{"formula": "ScAlO3", "sg": "R-3", "xc": "DFT-LDA", "cell volume per atom [Å³ per atom]": 10, "lab value": "ScAlO3 (Pnma): volume 9.30 Å³/atom (293 K, diffraction)"}
{"formula": "ZnGaPS", "sg": "No. 160", "xc": "r2SCAN meta-GGA", "cell volume per atom [Å³ per atom]": 20}
{"formula": "In3AlF6", "sg": "No. 71", "xc": "HSEsol", "cell volume per atom [Å³ per atom]": 18}
{"formula": "MnCrZrO7", "sg": "No. 147", "xc": "r2SCAN+U+rVV10", "cell volume per atom [Å³ per atom]": 12}
{"formula": "K3InF6", "sg": "No. 201", "xc": "r2SCAN meta-GGA", "cell volume per atom [Å³ per atom]": 18, "lab value": "K3InF6 (Fd-3): volume 17.36 Å³/atom (diffraction)"}
{"formula": "CuSbF6", "sg": "No. 206", "xc": "r2SCAN meta-GGA", "cell volume per atom [Å³ per atom]": 12}
{"formula": "Sr3Al10Si2", "sg": "No. 139", "xc": "r2SCAN meta-GGA", "cell volume per atom [Å³ per atom]": 22}
{"formula": "Ac2GaN3", "sg": "C2/c", "xc": "r2SCAN meta-GGA", "cell volume per atom [Å³ per atom]": 17}
{"formula": "KTl3Cr2V2Cl10F2", "sg": "P1", "xc": "r2SCAN meta-GGA", "cell volume per atom [Å³ per atom]": 24}
{"formula": "Ta3W12MoN24", "sg": "No. 8", "xc": "r2SCAN meta-GGA", "cell volume per atom [Å³ per atom]": 11}
{"formula": "Rb2O2", "sg": "No. 71", "xc": "r2SCAN meta-GGA", "cell volume per atom [Å³ per atom]": 22}
{"formula": "alpha-LiAlO2", "sg": "R-3m", "xc": "r2SCAN meta-GGA", "cell volume per atom [Å³ per atom]": 8, "lab value": "LiAlO2 (P41212): volume 10.52 Å³/atom (diffraction)"}
{"formula": "Na7O2(PO4)", "sg": "No. 9", "xc": "DFT (PBEsol)", "cell volume per atom [Å³ per atom]": 14}
{"formula": "Pd4In3Ge", "sg": "No. 146", "xc": "DFT (PBEsol)", "cell volume per atom [Å³ per atom]": 17}
{"formula": "KCu3Ni3Ga(P2O7)4", "sg": "P1", "xc": "r2SCAN+U", "cell volume per atom [Å³ per atom]": 11}
{"formula": "La5Ag2Sb", "sg": "No. 140", "xc": "r2SCAN+rVV10", "cell volume per atom [Å³ per atom]": 30}
{"formula": "TcIn14Al16SnSb32", "sg": "P-42m", "xc": "r2SCAN+rVV10", "cell volume per atom [Å³ per atom]": 32}
{"formula": "Ti2FeRh", "sg": "No. 225", "xc": "r2SCAN meta-GGA", "cell volume per atom [Å³ per atom]": 14}
{"formula": "wolframite-type GaTaO4", "sg": "P2/c", "xc": "r2SCAN meta-GGA", "cell volume per atom [Å³ per atom]": 11}
{"formula": "Zr3Ta6PbSnC7", "sg": "No. 156", "xc": "r2SCAN meta-GGA", "cell volume per atom [Å³ per atom]": 14}
{"formula": "La2Mo3O12", "sg": "No. 15", "xc": "r2SCANh", "cell volume per atom [Å³ per atom]": 15, "lab value": "volume 15.21 Å³/atom (diffraction)"}
{"formula": "Cs3ZnCl5", "sg": "No. 140", "xc": "r2SCAN meta-GGA", "cell volume per atom [Å³ per atom]": 35, "lab value": "volume 34.39 Å³/atom (292 K, diffraction)"}
{"formula": "RbSc3Ta2W2O16", "sg": "No. 15", "xc": "HSE06 hybrid DFT", "cell volume per atom [Å³ per atom]": 13}
{"formula": "Cs2MoTeF12", "sg": "P1", "xc": "r2SCAN+rVV10", "cell volume per atom [Å³ per atom]": 17}